r2SCAN + spin-orbit coupling gives titanium chromium germanide (TiCrGe) in I4/mmm, tetragonal a m$_{orb}$(Cr) for M ∥ c of -0.012 μB and an orbital contribution to the Cr magnetic moment with spins oriented along the a axis of -0.012 μB.
r2SCAN+rVV10 shifted to the HSE06 gap gives C$_{28}$H$_{16}$N$_{4}$O$_{2}$S$_{2}$ in P$\bar{1}$, triclinic a direct contribution to the absorption coefficient at 589 nm of 19 per μm.
DFT (r2SCAN) predicts that Au-197 Mossbauer data on lanthanum rhodium gold carbide (La$_{6}$RhAu$_{2}$C) in P2$_{1}$/c, monoclinic has a quadrupolar splitting for Au of -1.69 mm/s, a principal component of the electric field gradient at the gold site of -14.5 ×10²¹ V/m² and an Au-site field-gradient asymmetry parameter of 0.80.
r2SCAN + spin-orbit coupling predicts that MgCo2Si in P4/mmm has a m$_{orb}$(Co) for M ∥ c of 0.019 μB and an orbital contribution to the Co magnetic moment with spins oriented along the a axis of 0.032 μB.
r2SCAN+rVV10 shifted to the HSE06 gap gives NaNpSeS in R3m a direct contribution to the absorption coefficient at 589 nm of 8.1 per μm.
DFT (r2SCAN) gives amorphous Ta83Bi17 oxide (remark: a learned potential made the glass) a low-frequency dielectric constant of 20.238.
HSE06 + spin-orbit coupling predicts that SrYCuTeS$_{2}$ in Cmcm, orthorhombic has a Seebeck coefficient along c at zero doping and T = 900 K of 42 μV/K.
DFT (r2SCAN) gives La2RhAgAu in P21/m a principal component of the electric field gradient at the gold site of -21.5 ×10²¹ V/m² and an Au-site field-gradient asymmetry parameter of 0.63.
DFT (r2SCAN) gives potassium silver fluoride (K$_{6}$AgF$_{12}$) in R$\bar{3}$, rhombohedral a saturation magnetisation μ_0M_s of 0.032 T.
DFT (r2SCAN) predicts that Ir-193 Mossbauer data on lithium magnesium iridium chloride (LiMgIrCl$_{6}$) in P$\bar{3}$1c, trigonal has a quadrupolar splitting for Ir of -0.08 mm/s, a principal component of the electric field gradient at the iridium site of -0.55 ×10²¹ V/m² and an Ir-site field-gradient asymmetry parameter of 0.00.
r2SCAN+rVV10 gives Cs4U3S10 in Cmcm an average Bader charge of Cs of 0.82 e, an average Bader charge of U of 2.17 e and an average Bader charge of S of -0.98 e.
DFT (r2SCAN) gives Ca$_{5}$Ge$_{2}$As in I4/mcm, tetragonal a net spin moment of 0.00 μB/atom.
r2SCAN + spin-orbit coupling gives the Mo-Fe-Pt compound MoFe$_{2}$Pt in I$\bar{4}$m2, tetragonal a m$_{orb}$(Mo) for M ∥ c of 0.020 μB, a m$_{orb}$(Pt) for M ∥ c of -0.008 μB, an orbital contribution to the Mo magnetic moment with spins oriented along the a axis of 0.010 μB and an orbital contribution to the Pt magnetic moment with spins oriented along the a axis of 0.009 μB.
r2SCAN+rVV10 predicts that chalcopyrite MgSnAs$_{2}$ has a root-mean-square displacement of magnesium along the c axis at 298 K of 0.125 angstrom, a root-mean-square displacement of magnesium perpendicular to the c axis at 298 K of 0.121 angstrom, a root-mean-square displacement of tin along the c axis at 298 K of 0.100 angstrom, a root-mean-square displacement of tin perpendicular to the c axis at 298 K of 0.107 angstrom, a root-mean-square displacement of arsenic along the c axis at 298 K of 0.108 angstrom and a root-mean-square displacement of arsenic perpendicular to the c axis at 298 K of 0.106 angstrom.
DFT (r2SCAN) predicts that W2RhIr2B5 in Imm2 has a principal component of the electric field gradient at the iridium site of 12.8 ×10²¹ V/m² and an Ir-site field-gradient asymmetry parameter of 0.46.
r2SCAN + spin-orbit coupling gives MnNi4Sb in C2/m a MAE/V of 0.65 MJ/m³ and an anisotropy energy E$_{ani}$ of 0.30 meV per magnetic atom.
DFT (r2SCAN) predicts that the Nb-Pd-In compound NbPd$_{6}$In in P4/mmm, tetragonal has a b* coordinate in CIELAB colour space of 3.
DFT (r2SCAN) predicts that the Ti-Mn-Ga compound Ti$_{2}$MnGa in P4/mmm, tetragonal has an energy above the convex hull of 18 meV/atom.
r2SCAN+rVV10 shifted to the HSE06 gap predicts that rubidium neptunium tin telluride (Rb$_{2}$NpSnTe$_{4}$) in P2/m, monoclinic has a direct absorption onset at α = 10 μm⁻¹ of 2.29 eV.
r2SCAN+rVV10 predicts that P4/mmm MnPd(001) on P4/nmm PrSF(001) has an interfacial dipole shift of -0.21 eV.
DFT (r2SCAN) predicts that the Y-Co-Bi compound Y$_{12}$Co$_{6}$Bi in Im$\bar{3}$, cubic has a magnon band width of 325 meV.
r2SCAN+rVV10 with HSE06 band edges predicts that $\mathrm{Li_{Hg}}$ in Hg$_{2}$GeO$_{4}$ in Fddd, orthorhombic (chemical potentials set by the host's decomposition products) has a defect formation enthalpy with the Fermi energy at midgap of 1.83 eV.
DFT (r2SCAN) predicts that the Mn-Zn-Ga compound Mn$_{2}$ZnGa in Pmmn, orthorhombic has a cell volume per atom of 14.2 Å³ per atom.
Experiment gives AgTaO(SeO3)2 (Cmcm) a band gap of 3.55 eV (powder, 295 K, diffuse reflectance). GW (G0W0@r2SCAN) gives AgTaO(SeO$_{3}$)$_{2}$ in Cmcm, orthorhombic a calculated minimum direct band gap of 4.61 eV, a quasiparticle renormalization factor Z at the VBM of 0.76, a Z(CBM) of 0.80, a calculated band gap in the presence of spin-orbit coupling of 4.51 eV and a calculated direct gap E$_{g}$,dir with spin-orbit coupling included of 4.53 eV.
DFT (r2SCAN) gives the Sr-Y-Fe compound SrY$_{3}$Fe in Pm$\bar{3}$m, cubic a Curie temperature (Tc) of 173 K, a MFA critical temperature T$_{c}$ of 213 K, a Weiss constant θ of 213 K and a magnon band width of 111 meV.
r2SCAN+rVV10 shifted to the HSE06 gap gives potassium cerium hafnium sulfide (K$_{2}$Ce$_{2}$HfS$_{6}$) in C2/m, monoclinic a direct absorption onset at α = 1 μm⁻¹ of 2.90 eV, a calculated absorption onset energy minus bandgap of 0.12 eV, a direct absorption onset at α = 10 μm⁻¹ of 5.26 eV, a direct contribution to the absorption coefficient at 589 nm of 0.00 per μm and a photovoltaic efficiency limit of a 0.5 μm film from direct optical transitions of 5.2 %.
r2SCAN with HSE06 band edges predicts that $\mathrm{W_{Ta}}$ in calcium tantalum oxide (Ca$_{4}$Ta$_{2}$O$_{9}$) in P2$_{1}$/c, monoclinic (4e site (0.33, 0.51, 0.16)) (remark: further charges may be stable) has a trap level E$_{t}$ − E$_{v}$ (+/0) of 4.24 eV, a donor ionization energy (+/0) of 1.34 eV, an acceptor ionization energy (0/-) of 4.73 eV, a trap depth E$_{c}$ − E$_{t}$ (0/-) of 0.85 eV, a trap level E$_{t}$ − E$_{v}$ (-/2-) of 5.08 eV and a trap depth E$_{c}$ − E$_{t}$ (-/2-) of 0.50 eV.
HSE06 + spin-orbit coupling gives valence-band holes in antifluorite K$_{2}$PtBr$_{6}$ a maximum power factor per unit relaxation time (PF/τ) at room temperature of 18 ×10¹⁰ W/(m K² s), a maximum power factor per unit relaxation time (PF/τ) at 600 K of 32 ×10¹⁰ W/(m K² s) and a maximum power factor per unit relaxation time (PF/τ) at 900 K of 41 ×10¹⁰ W/(m K² s).
r2SCAN+U shifted to the HSE06 gap gives CeCl2F in C2/c, #15 a long-wavelength limit of the optical refractive index n$_{∞}$ of 1.70, a high-frequency dielectric constant of 2.90, a 589 nm refractive index of 1.72, an optical anisotropy Δn in the long-wavelength limit of 0.060, a birefringence Δn at 589 nm of 0.064 and a V-number of 60.
r2SCAN + spin-orbit coupling gives VAlB in Cmcm a V orbital moment for magnetization along the b axis of 0.002 μB and a m$_{orb}$(V) for M ∥ c of 0.001 μB.
DFT (r2SCAN) gives Yb3Ge5 on InGaAs2(001) an interface energy per unit area of -0.17 J m-2.
DFT (r2SCAN) predicts that Os-189 Mossbauer data on cesium rubidium osmium oxide (CsRb$_{3}$Os$_{2}$O$_{8}$) in P$\bar{3}$m1, trigonal has an Os quadrupole coupling constant of -1.32 mm/s, a principal component of the electric field gradient at the osmium site of -1.85 ×10²¹ V/m² and an Os-site field-gradient asymmetry parameter of 0.03.